Computed values

[DFT-r2SCAN] orthorhombic IrNb2O8Ru [Imm2]: highest spin moment of any atom = 0.725 μ_B
[HSE06+D3(BJ)] orthorhombic AgC4N3 (silver tricyanomethanide) [Ima2]: threshold energy for strong absorption (10 per micrometer) = 4.860 eV, reflectance R at λ = 589 nm = 9.741 %, n at 589 nm = 1.907, optical extinction coefficient at a wavelength of 589 nm = 0.000, n at 193 nm = 1.621, optical extinction coefficient at a wavelength of 193 nm = 1.571
[DFT-PBEsol] hexagonal GaGe2Ir3 [P6/mmm]: D_calc = 13.04 g cm⁻³, average nearest-neighbor distance = 2.549 Å, unit-cell parameter a = 5.449 Å, c-axis length = 3.921 Å, Ir-site bond length averaged over the 10 nearest neighbours = 2.640 Å
[DFT-PBEsol] hexagonal AlB2 (aluminum diboride) [P6/mmm]: atomic volume = 8.5 Å³ per atom
[GFN1-xTB (tight binding)] W2NbS5Te [P3m1]: atomic volume = 16.9 Å³ per atom
[DFT-r2SCAN] orthorhombic Cu5W [Amm2], -1.5% (100) biaxial strain: atomic volume = 12.2 Å³ per atom
[DFT-r2SCAN] α-tantalum metal, +1% (111) biaxial strain: atomic volume = 18.2 Å³ per atom [expt.: unstrained Ta (Im-3m): volume 18.01 Å³/atom (diffraction)]
[PET-MAD-S 1.6 (machine-learned potential)] Li3PdGa3Sn2 [P-62m]: E_f = -0.38 eV/atom
[PBEsol+D3(BJ)] monoclinic C10H6Tl2F4N4 [C2/m]: theoretical minimum direct band gap = 1.719 eV
[DFT-PBEsol] CrAu4Mg3 [I4/mmm] (remark: not the ground state): D_calc = 11.23 g cm⁻³, average nearest-neighbor distance = 2.787 Å, unit-cell parameter a = 4.518 Å, c-axis length = 13.22 Å, Cr-site bond length averaged over the 8 nearest neighbours = 2.784 Å
[PET-OMAD-S+D3(BJ) (machine-learned potential)] rhombohedral As2CdNa4 [R-3m]: elastic tensor component C44 = 6.35 GPa, ν (Hill average) = 0.288, v_L (polycrystal) = 3.525 km/s, polycrystalline transverse sound velocity = 1.922 km/s, Debye temperature from elastic constants = 214.6 K
[DFT (LDA)] trigonal AgCl3Na2 [P-3m1]: Debye temperature from elastic constants = 253.7 K
[rev-vdW-DF2] cyclododecasulfur (sulphur): atomic volume = 25.3 Å³ per atom [expt.: volume 26.05 Å³/atom (diffraction)]
[MN12-SX] Pt5SSe8Te [P3m1] (remark: doubtful): theoretical band-gap energy = 0.21 eV
[DFT-r2SCAN] cubic Kr (krypton) [Fm-3m], under 8 GPa: electron effective mass m* = 0.35 m_0 [expt.: Kr (solid, Fm-3m) at ambient pressure: electron mass 0.5 m_e (from Wannier series of methyl iodide impurity, impurity absorption spectra)]
[DFT-r2SCAN] tetragonal Br4Cl2Cs2Ti [I4/mmm] (remark: doubtful): hole effective mass m_h* harmonically averaged over directions = 1.236 m_0
[PBEsol+DMFT] ZnRhF6 [P-3]: theoretical band-gap energy = 0.00 eV
[rSCAN] trigonal Hf2N4Zr3 [P-3m1], under 12 GPa (remark: doubtful): electronic DOS in a window of about ±0.2 eV centered on the Fermi energy = 0.374 states/eV per atom
[PET-OMat-S (machine-learned potential)] monoclinic ordered Mg0.25Zn0.75Se [Cm]: compression modulus = 53 GPa
[PET-OMat-S (machine-learned potential)] cubic Au3Mo4O12 [Im-3], +1% (001) biaxial strain: atomic volume = 12.7 Å³ per atom
[DFT-HSE06] Ba2SbBr [R-3m]: elastic tensor component C33 = 25.38 GPa, elastic tensor component C44 = 12.08 GPa, ν (Hill average) = 0.267, v_L (polycrystal) = 2.833 km/s, polycrystalline transverse sound velocity = 1.599 km/s, Debye temperature from elastic constants = 151.2 K
[DFT (LDA)] monoclinic Hg2P4Sr3 [C2/m] (remark: doubtful: it includes the strain energy of another functional's geometry): E_f = -0.80 eV/atom
[MS-B86bl] Sn3Pb2Si3 [P3m1]: E_f = 0.32 eV/atom
[WC] tetragonal HfLi4S4 [I-42m]: compression modulus = 25 GPa